Benchmark for hexagonal GeO2

Cohesive energy: calculated: AFQMC on cohesion (with the RPA's size correction) 4.99 eV/atom; PBE 4.91 eV/atom; AFQMC, on the r2SCAN structure 4.99 eV/atom; r²SCAN 4.95 eV/atom; r2SCAN+rVV10 5.05 eV/atom; the RPA on formation and cohesion (on r2SCAN's orbitals) 4.76 eV/atom; RPA, on the r2SCAN structure 4.76 eV/atom; diffusion Monte Carlo, on the r2SCAN structure 5.07 eV/atom | experiment: 4.9094 eV per atom (hexagonal, 0 K)
C33: calculated: MACE-MPA-0 (machine-learned potential) 102.6 GPa; PET-MAD-S 1.6 (machine-learned potential) 106.1 GPa; PBEsol 103 GPa; WC 114.1 GPa; rigid-ion Morse (force field) 36.43 GPa; PBE+D3(BJ) 115 GPa; PBE 94.92 GPa; r²SCAN 111.4 GPa; PET-OMat-S (machine-learned potential) 96.3 GPa | experiment: 118 GPa (single crystal, Brillouin scattering); 118.8 GPa (single crystal, Brillouin scattering)